DFT results

rock-salt silver monochloride, -0.8% [111] uniaxial strain
functional: RS-DDH
calculated smallest direct gap: 5.011 eV
observed: unstrained AgCl (Fm-3m): smallest direct gap 5.15 eV (single crystal, direct transition at zone centre)

Ag3PS4 [Pmn21], -0.5% biaxial strain in the (100) plane
functional: evGW0@r²SCAN
calculated smallest direct gap: 2.264 eV
observed: unstrained Ag3PS4 (Pmn21): band gap 2.43 eV (powder, diffuse reflectance)

KNaCu2Se2 [P-3m1], -1% isotropic strain within the (0001) plane
functional: r²SCANh
calculated smallest direct gap: 1.206 eV

barium zinc tungstate [Fm-3m]
functional: HSE06
calculated smallest direct gap: 4.556 eV

Si3Ge2Sn [I-4m2], +2.4% strain along [001], no Poisson relaxation
functional: HSE06
calculated smallest direct gap: 0.863 eV

Pb2MgSnSe4 [P2/m], +2.25% [010] uniaxial strain
functional: HISS
calculated smallest direct gap: 0.288 eV

magnesium monoxide [R3m], in the ZnO lattice
functional: HSE06
calculated smallest direct gap: 5.249 eV
observed: unstrained MgO (rock-salt, Fm-3m): band gap 8.0 eV (approximate value)

GaBiO4 [Cmmm]
functional: HISS
calculated smallest direct gap: 2.405 eV